formula  space group  system  functional  remark  result  experiment
hexagonal Ag2Hf  P6/mmm  -  DFT-PBEsol  -  density of states within about 0.2 eV of the Fermi energy 0.592 states/eV per atom; average Fermi velocity 5.332 10⁵ m/s; G_VRH 49.20 GPa; E_Hill 131.3 GPa; C11 226.6 GPa; C12 114.3 GPa  -
wolframite indium orthotantalate  P2/c  (001) plane strained biaxially by +1%  vdW-DF3-opt1  -  atomic volume 12.2 A^3/atom  unstrained InTaO4 (P2/c): volume = 11.98 Å³/atom (diffraction)
orthorhombic Na2GeBr2Cl2  Cmmm  uniaxial strain ε = +2% along [010]  PBE0  -  computed lowest direct band-gap energy E_dir 4.563 eV  -
trigonal tin monocarbide  P3m1  (0001) plane strained biaxially by +1.6%  r2SCAN+D3(BJ)-ATM  doubtful  mean high-frequency relative permittivity 9.782; n∞ (orientational average) 3.128  -
AlBP2  P-4m2  +0.5% biaxial strain in the (001) plane  DFT-r2SCAN  without LO-TO splitting  ω_max(Γ) 669 1/cm  -
hexagonal SrCsCO3F  P-6m2  (11-20) plane strained biaxially by +1.5%  DFT-HSE06  -  computed lowest direct band-gap energy E_dir 5.987 eV  -
rhombohedral dibismuth tritelluride  -  uniaxial strain ε = +1.5% along [11-20]  SevenNet-l3i5+D3(BJ) (machine-learned potential)  -  strain energy 0.752 meV per atom; uniaxial stress (+ tensile, − compressive) 0.478 GPa  -
monoclinic Sn2AgCuN2O2  Pm  -  TASK  -  computed lowest direct band-gap energy E_dir 1.105 eV  -
rhombohedral Ga2In3N5  R3m  -  DFT-PBEsol  -  lowest q = 0 optical phonon frequency ν_opt (minus sign if imaginary) 55.09 1/cm; direction-averaged lattice contribution to the thermal conductivity at 300 K 52.09 W/mK; κL (⊥ c, 300 K) 61.88 W/mK; mean phonon thermal conductivity κph at 300 K, excluding phonon-isotope scattering 53.76 W/mK  -
rhombohedral Ge4S2SeTe  R3m  -  MACE-MPA-0 (machine-learned potential)  -  lowest q = 0 optical phonon frequency ν_opt (minus sign if imaginary) -89.64 1/cm  -
CdAlGaSe3Te  P1  -1.5% biaxial strain in the (100) plane  DFT-r2SCAN  -  strain energy 2.868 meV per atom; direction-averaged in-plane stress σip (positive for tension) -1.110 GPa  -
orthorhombic AlIn2ScN4  Amm2  -  DFT-HSE06  -  computed energy gap 2.33 eV  -
tetragonal Be2Li2PAs  P4mm  -  AK13  -  mean high-frequency relative permittivity 7.224; n∞ (orientational average) 2.688  -
monoclinic Sr6S5Se  C2/m  -  DFT-PBEsol  -  ρ 3.905 g/cm^3; average nearest-neighbor distance 2.976 Å; a-axis length 7.359 Å; c 7.358 Å; β angle of the conventional unit cell 109.5 degrees; mean distance d_avg of the 6 nearest atoms from the Sr site 3.004 Å  -
tetragonal ZnCaN  P4_2/mmc  -  SevenNet-l3i5 (machine-learned potential)  -  bulk modulus B 77 GPa  -
orthorhombic Pb4SrSe2S3  Immm  -  DFT-PBEsol  -  formation enthalpy -0.86 eV/atom  -
orthorhombic Pd2V2Ta  Fmmm  -  PET-MAD-S 1.6 (machine-learned potential)  -  atomic volume 14.9 A^3/atom  -
Ti3Pt2Si  P4/mmm  -  HSEsol  -  atomic volume 14.5 A^3/atom  -
rhombohedral Ga3RuAl2  R-3m  -  DFT (LDA)  -  atomic volume 15.1 A^3/atom  -
MnGaSi  I4/mmm  +2% biaxial strain in the (001) plane  BLYP  -  atomic volume 14.8 A^3/atom  -
triclinic Sn2CdMgP2As2  P1  -  DFT-HSE06  -  ρ 4.580 g/cm^3; average nearest-neighbor distance 2.554 Å; a-axis length 6.019 Å; cell parameter along the b axis 6.019 Å; c 7.226 Å; average distance d_avg from Mg to the 4 nearest atoms 2.584 Å  -
rhombohedral KRb4H5  R-3m  (0001) plane strained biaxially by -2%  DFT-r2SCAN  -  a-axis length 4.111 Å; c 52.13 Å; ρ 2.521 g/cm^3; average nearest-neighbor distance 2.931 Å; minimum first-shell distance around K 2.864 Å; longest center-to-vertex distance in the K coordination polyhedron 2.864 Å  -
Mn2C  I4/mcm  -  DFT-r2SCAN  -  a-axis length 5.008 Å; c 4.514 Å; ρ 7.151 g/cm^3; average nearest-neighbor distance 2.169 Å; average distance d_avg from C to the 10 nearest atoms 2.187 Å  -
monoclinic PtNiNb  C2/c  -  DFT-PBEsol  -  ρ 13.53 g/cm^3; average nearest-neighbor distance 2.667 Å; a-axis length 4.695 Å; cell parameter along the b axis 8.134 Å; c 4.741 Å; β angle of the conventional unit cell 109.9 degrees  -